Simulation summary

HISS gives L12 Pt3Pb (space group Pm-3m, #221) (remark: without LO-TO splitting) a highest-frequency Γ mode without LO–TO splitting of 161 cm^-1.

PBEsol gives CdZnSn (space group P6_3mc, #186) (remark: without LO-TO splitting) a highest-frequency Γ mode without LO–TO splitting of 152 cm^-1.

r2SCAN+D3(BJ)-ATM predicts that RbClF6 (space group R-3m, #166) (remark: without LO-TO splitting) has a highest-frequency Γ mode without LO–TO splitting of 584 cm^-1.

PBEsol predicts that ordered In0.25Ga0.25Al0.5N (space group P-42m, #111) (pressure: 10 GPa) (remark: without LO-TO splitting) has a highest-frequency Γ mode without LO–TO splitting of 708 cm^-1.

LDA predicts that NaCa2PO (space group P4/mmm, #123) (remark: without LO-TO splitting) has a highest-frequency Γ mode without LO–TO splitting of 515 cm^-1.

PBEsol gives BaScSiF (space group P4/nmm) (+0.75% biaxial strain in the (100) plane) (remark: without LO-TO splitting) a highest-frequency Γ mode without LO–TO splitting of 309 cm^-1.

HSE06 gives TiSiCSn (space group R3m) (remark: doubtful: the run may have ended in a false, metastable or unconverged electronic or spin state; without LO-TO splitting) a highest-frequency Γ mode without LO–TO splitting of 852 cm^-1.

PBEsol predicts that Ag4AuSn (space group C2) (remark: without LO-TO splitting) has a highest-frequency Γ mode without LO–TO splitting of 163 cm^-1.

PBEsol gives Sn2O3 (space group P2_1/c, #14) (with the lattice vectors of Pb2O3) (remark: without LO-TO splitting) a highest-frequency Γ mode without LO–TO splitting of 553 cm^-1.

PBEsol predicts that LiCd2AlSe4 (space group I-42m) (remark: without LO-TO splitting) has a highest-frequency Γ mode without LO–TO splitting of 352 cm^-1.

rigid-ion Morse (force field) gives ZrGeO4 (space group I41/a) (+1.5% biaxial strain in the (001) plane, other dimensions held) (remark: without LO-TO splitting) a highest-frequency Γ mode without LO–TO splitting of 863 cm^-1. In the lab, unstrained ZrGeO4 (I41/a) shows a highest zone-centre phonon of 802 cm⁻¹ (powder, Raman spectroscopy).

rVV10 gives Sn3TeSe8 (space group R-3m, #166) (remark: without LO-TO splitting) a highest-frequency Γ mode without LO–TO splitting of 222 cm^-1.

r2SCAN gives ordered ZrTa0.5Nb0.5Ge (space group Immm, #71) (biaxial ε∥ = +3%, (001) plane) (remark: without LO-TO splitting) a highest-frequency Γ mode without LO–TO splitting of 245 cm^-1.

MACE-MPA-0 (machine-learned potential) gives HfNbCAl (space group P6_3mc, #186) (remark: without LO-TO splitting) a highest-frequency Γ mode without LO–TO splitting of 515 cm^-1.

rVV10 predicts that ZnBiCl (space group Cmcm) (remark: without LO-TO splitting) has a highest-frequency Γ mode without LO–TO splitting of 202 cm^-1.

HSE06 gives ordered PbHf0.5Ti0.5O3 (space group Imm2, #44) (pressure: 4 GPa) (remark: without LO-TO splitting) a highest-frequency Γ mode without LO–TO splitting of 836 cm^-1.

r2SCAN gives HfNbCN (space group P4/mmm, #123) (remark: without LO-TO splitting) a highest-frequency Γ mode without LO–TO splitting of 568 cm^-1.

BEEF-vdW gives LiGaSe2 (space group P-4m2, #115) (remark: without LO-TO splitting) a highest-frequency Γ mode without LO–TO splitting of 273 cm^-1.

PBEsol predicts that Ga3InN3As (space group P3m1) (remark: without LO-TO splitting) has a highest-frequency Γ mode without LO–TO splitting of 687 cm^-1.

PBEsol gives SnSi2CGe2 (space group I-4m2, #119) (remark: without LO-TO splitting) a highest-frequency Γ mode without LO–TO splitting of 507 cm^-1.

PBEsol predicts that La2RuRhGe2 (space group P-4m2) (remark: without LO-TO splitting) has a highest-frequency Γ mode without LO–TO splitting of 242 cm^-1.

PBEsol predicts that InGa4N3Sb2 (space group R3m) (remark: without LO-TO splitting) has a highest-frequency Γ mode without LO–TO splitting of 677 cm^-1.

SevenNet-l3i5 (machine-learned potential) gives InAl3P4 (space group Pmm2) (remark: without LO-TO splitting) a highest-frequency Γ mode without LO–TO splitting of 401 cm^-1.

PET-OMat-S (machine-learned potential) gives Zr4Fe2Ni2Bi3Sb (space group C2, #5) (remark: without LO-TO splitting) a highest-frequency Γ mode without LO–TO splitting of 244 cm^-1.

r2SCAN predicts that HgZnSn2Sb4 (space group I-4) (remark: without LO-TO splitting) has a highest-frequency Γ mode without LO–TO splitting of 187 cm^-1.

r2SCAN gives Y4FeRuNi2 (space group I4/mmm, #139) (remark: without LO-TO splitting) a highest-frequency Γ mode without LO–TO splitting of 218 cm^-1.

r2SCAN predicts that KIF6 (space group R-3, #148) (remark: without LO-TO splitting) has a highest-frequency Γ mode without LO–TO splitting of 568 cm^-1.

PET-OMat-S (machine-learned potential) predicts that LiY2AuO2Te2 (space group P-4m2, #115) ([100] axis strained by +2.4%, remaining dimensions unchanged) (remark: without LO-TO splitting) has a highest-frequency Γ mode without LO–TO splitting of 450 cm^-1.

HSE06 gives Au4In7Sn (space group P-43m, #215) (remark: without LO-TO splitting) a highest-frequency Γ mode without LO–TO splitting of 146 cm^-1.

rVV10 predicts that TiVI6 (space group P-31m, #162) (with the lattice vectors of ZrVI6) (remark: without LO-TO splitting) has a highest-frequency Γ mode without LO–TO splitting of 210 cm^-1.

r2SCAN gives MgGeAs2O8 (space group C2/m) (remark: without LO-TO splitting) a highest-frequency Γ mode without LO–TO splitting of 965 cm^-1.

PET-MAD-S 1.6 (machine-learned potential) gives CaP2O6 (space group C2/m) (remark: without LO-TO splitting) a highest-frequency Γ mode without LO–TO splitting of 1276 cm^-1.